formula  symmetry  case  functional  remark  volume [Å^3/atom]  expt.
N2 Nb3  No. 167  -  HSE06 hybrid DFT  -  12  -
Cd1 Mg1 S1 Se1  No. 123  -  WC  -  20  -
ordered Si₀.₅Ge₀.₅  No. 44  at 1.5 GPa  GFN1-xTB (tight binding)  -  24  -
Ga1 O6 Sc1 Zn3  No. 160  -  r²SCAN+D3(BJ)-ATM  -  11  -
Mn2Rh2BiSb  P-4m2  -  HSE06 hybrid DFT  -  20  -
Ag1 Pd2 Zn1  No. 225  -  rVV10  -  16  -
Cl6 Na3 Sc1  No. 148  -  DFT (PBEsol)  -  25  -
C3 Hf2 Nb1  No. 164  +1.6% uniaxial strain along [0001]  DFT (PBEsol)  -  12  -
Au3 Ti2  No. 12  -  HSE06 hybrid DFT  doubtful  17  -
magnesium germanium nitride  No. 194  -  OFR2  -  14  -
Sr3CaTe4  Cmmm  -  HSE06 hybrid DFT  -  36  -
Ag2 Au4 Cd1 Zn1  No. 139  -  HSE06 hybrid DFT  -  18  -
Br1 Co1 O6 Sr1  No. 149  -  PET-MAD-S 1.6+D3(BJ) (machine-learned potential)  -  12  -
Au3 B1 Ca1  No. 187  -  r2SCAN meta-GGA  -  18  -
Mo1 N4 Ta2 W1  No. 38  -  r2SCAN meta-GGA  -  10  -
Au1 Ni1  No. 221  -  HSE06 hybrid DFT  -  14  -
Ga2SeS  R3m  +1% uniaxial strain along [1-100]  SevenNet-l3i5+D3(BJ) (machine-learned potential)  -  23  -
gadolinium oxybromide  No. 129  -  SevenNet-0 (machine-learned potential)  -  21  -
In2O3  C2/m  +1.5% uniaxial strain along [100]  PBE0  -  12  unstrained In2O3 (R-3c): volume = 12.61 Å³/atom (diffraction)
Ge1 Nb1 Zr1  No. 139  -  r2SCAN meta-GGA  -  19  -
B4 Sc1 Y1  No. 71  -  r2SCAN meta-GGA  -  11  -
Al1 As3 Ga3 P1  No. 38  -  DFT (PBEsol)  -  22  -
Pd1 Sb2 Ti6  No. 189  -  r2SCAN meta-GGA  -  18  -
Pt1 Sn1 Te4  No. 74  -  DFT (PBEsol)  -  30  -
Al1 B1 Ga2 N4  No. 156  -  r2SCAN meta-GGA  -  10  -
silicon carbide  No. 44  -  DFT (PBEsol)  -  11  SiC (R3m): volume = 10.35 Å³/atom (diffraction)
Ga5 Ni1 Sc1  No. 123  -  DFT (PBEsol)  -  16  -
In2 Ir1  No. 12  -  MACE-MPA-0 (machine-learned potential)  -  21  -
Mo3 Nb2 Ta1  No. 65  -  DFT-LDA  -  16  -
YSi2  P6/mmm  -  r²SCAN-L  -  19  volume = 17.53 Å³/atom (diffraction)
Mo1 Nb2 Rh1  No. 225  -  AM05  -  16  -
Zn2SnSiP4  I-4  -  DFT-LDA  -  20  -